| Compound | Symmetry | Method | Remark | Calculated E_gap [eV] | observed |
|---|---|---|---|---|---|
| monoclinic Tl6Ca2O5 | C2/m | r²SCAN+rVV10 | - | 0.89 | - |
| orthorhombic LiCdGa3Sb4 | I222 | HSE06 | - | 0.46 | - |
| rhombohedral Ag3SCl | R32 | r²SCAN | - | 0.82 | - |
| orthorhombic NaBa2NbO4(O2) | Amm2 | HSE06 | - | 1.30 | - |
| LiClO4 | F-43m | HSE06 | - | 7.82 | - |
| monoclinic NaCoS2 | C2/c | HSE06 | - | 1.71 | - |
| eriochalcite (CuCl2·2H2O) | - | r²SCAN+rVV10 | - | 1.50 | - |
| tetragonal Ba3Hf2ZrO9 | P4/mmm | HSE06 | - | 4.88 | - |
| LiLuW2O8 | I-4 | HSE06 | - | 5.20 | - |
| orthorhombic AgBaYTe3 | Cmcm | HSE06 | - | 1.36 | - |
| SrAg2Ta2O7 | I4/mmm | HSE06 | - | 2.67 | - |
| triclinic ordered RbAlSe1.5S0.5 | P1 | HSE06 | - | 3.84 | - |
| monoclinic Ag2OsNbO6 | C2 | r²SCAN | - | 1.04 | - |
| monoclinic RbVS2 | C2/c | HSE06 | - | 1.59 | - |
| triclinic RuB2P6 | P1 | HSE06 | - | 2.04 | - |
| hexagonal Er3Pd2Al3Ge | P-62m | PBE | 4f levels left out | 0.00 | - |
| KYThTe4 | P21/m | HSE06 | - | 1.96 | - |
| monoclinic LaMn7O12 | C2/m | r²SCAN+U | - | 0.00 | - |
| NbS3 | P21/m | r²SCAN+rVV10 | - | 0.00 | NbS3 (type II, P21/m): band gap = 0.38 eV (Peierls gap 2Δ of the charge-density-wave state) |
| InTe | I4/mcm | r²SCAN | - | 0.00 | InTe (tetragonal TlSe-type, I4/mcm): band gap = 0.4 eV (77 K, scanning tunnelling spectroscopy) |
| triclinic TeSe | P1 | HSE06 | - | 1.04 | Se0.5Te0.5 (alloy, P3121): optical gap = 0.75 eV (approximate, nominal composition, optical absorption) |
| rhombohedral TlNO3 | R3m | HSE06 | - | 4.94 | - |
| cubic ScPd6Al | Fm-3m | r²SCAN | - | 0.00 | - |
| orthorhombic CaAgSb | Pnma | HSE06 | - | 0.39 | - |